PET-MAD-S 1.6 (machine-learned potential) run on Cd2As3P (space group #5) finished: bulk modulus B = 42 GPa
r2SCAN+D3(BJ) run on lithium hafnium chloride (Li2HfCl6) (space group #148) finished: calculated band gap = 4.54 eV
GGA-PBEsol run on LaIrSb (space group #194) (remark: without LO-TO splitting) finished: top zone-centre optical mode = 202 cm^-1
r²SCAN run on CaMg2Ga2N4 (space group Cm) finished: V/N = 12.5 Å3/atom
HSE06+D3(BJ) run on ZrTiSe4 (space group #10), +3% biaxial strain in the (100) plane finished: elastic strain energy = 18.10 meV atom⁻¹, average in-plane normal stress (+ tensile, − compressive) = 4.183 GPa
EV93 run on AgCr2BiBr8 (space group #97) (remark: not the ground state) finished: magnetic moment = 0.67 Bohr magnetons per atom
PET-OMAD-S (machine-learned potential) run on Ti2VMoN2 (space group Imm2) finished: E_f = -1.11 eV atom⁻¹
r²SCAN run on Lu3Pd6AgAu2 (space group #12) finished: electronic DOS in a window of about ±0.4 eV centered on the Fermi energy = 0.238 states/eV per atom, maximum zone-centre phonon frequency ω_max of the modelled cell = 173.5 cm^-1, mixing energy relative to LuPd2Ag and LuPd2Au in the P4/mmm structure = -0.928 meV atom⁻¹
DD-PBE0 run on calcium sulfide (CaS) (space group #194), +1% uniaxial strain along [11-20], other dimensions held finished: calculated Eg (direct) = 4.317 eV; vs measured: unstrained CaS (Fm-3m): smallest direct gap 5.3 eV
GGA-PBEsol run on MoNb2Ru3 (space group P4/mmm) finished: lowest zone-center optical phonon frequency (negative if imaginary) = 59.75 cm^-1
PET-OMat-S (machine-learned potential) run on MgAl3 (space group #139), on the lattice of VAl3 (remark: without LO-TO splitting) finished: top zone-centre optical mode = 400 cm^-1
r²SCAN run on alpha-SnS (space group Pnma), +2% biaxial strain in the (100) plane finished: longest S bond length in the first coordination shell = 2.655 Å, lattice strain perpendicular to the (100) planes = -1.466 %
LDA run on MgLi2SiTe4 (space group #121), +2% uniaxial strain along [100], other dimensions held finished: calculated Eg (direct) = 1.511 eV
HSE run on SbTaO4 (space group #36) finished: calculated band gap = 3.91 eV; vs measured: SbTaO4 (Pna21): band gap 3.7 eV (powder, diffuse reflectance)
SOGGA11 run on CaAlAsO (space group #186) finished: E_f = -1.77 eV atom⁻¹
SevenNet-l3i5 (machine-learned potential) run on sodium orthotantalate (Na3TaO4) (space group #12) finished: θD from elastic constants = 438.0 K
GGA-PBEsol run on Al5P4Sb (space group #8) (remark: doubtful) finished: ⟨ε∞⟩ = 9.253, static refractive index n(0) averaged over directions = 3.042
LDA run on Y2O2Te (space group P-3m1) finished: me* = 0.60 m_0
r²SCAN run on C3Si7 (space group #44) finished: V/N = 14.3 Å3/atom
r²SCAN run on Mo3WN4 (space group #187) finished: V/N = 10.1 Å3/atom
LDA run on Ag5Sn (space group #155), on the lattice of Pd5Sn finished: electronic DOS in a window of about ±0.2 eV centered on the Fermi energy = 0.239 states/eV per atom
HSE run on KInS (space group Pnma) finished: calculated band gap = 0.00 eV
BEEF-vdW run on CdWN2 (space group #186) finished: calculated band gap = 0.00 eV
HSE run on Sc2AlN3 (space group #71), +1.2% uniaxial strain along [010] finished: calculated Eg (direct) = 2.909 eV, elastic strain energy = 1.319 meV atom⁻¹, uniaxial stress σ (positive in tension) = 3.469 GPa
LC-ωPBE run on Sb2Se2Te (space group #160) finished: calculated Eg (direct) = 4.475 eV
r²SCAN run on Rb2HSeI (space group #11) finished: static dielectric constant ε0 = 5.3
HSE run on TiPtO4 (space group #109) finished: calculated Eg (direct) = 2.374 eV
r²SCAN run on NiCuAl2 (space group #160) (remark: without LO-TO splitting) finished: top zone-centre optical mode = 366 cm^-1
GGA-PBEsol run on Ca2La4Pd3Pt3 (space group #139) finished: electronic DOS in a window of about ±0.4 eV centered on the Fermi energy = 0.570 states/eV per atom, Voigt–Reuss–Hill shear modulus = 24.74 GPa, isotropic Young's modulus in the Voigt–Reuss–Hill (VRH) scheme = 66.85 GPa, maximum zone-centre phonon frequency ω_max of the modelled cell = 204.0 cm^-1, mixing energy relative to CaLa2Pd3 and CaLa2Pt3 in the P4/mmm structure = -9.991 meV atom⁻¹, ν_VRH = 0.351
GGA-PBEsol run on Cs2K3NaH4Cl2 (space group C2) finished: Voigt–Reuss–Hill shear modulus = 4.11 GPa, isotropic Young's modulus in the Voigt–Reuss–Hill (VRH) scheme = 11.14 GPa, ν_VRH = 0.356, polycrystalline longitudinal elastic wave velocity vl = 2.852 km s⁻¹, polycrystalline transverse sound velocity = 1.349 km s⁻¹
GGA-PBEsol run on WMn2Pt (space group #123), -0.8% uniaxial strain along [110] finished: lowest zone-center optical phonon frequency (negative if imaginary) = 110.9 cm^-1
N12 run on ScMoB2 (space group #38) finished: V/N = 11.2 Å3/atom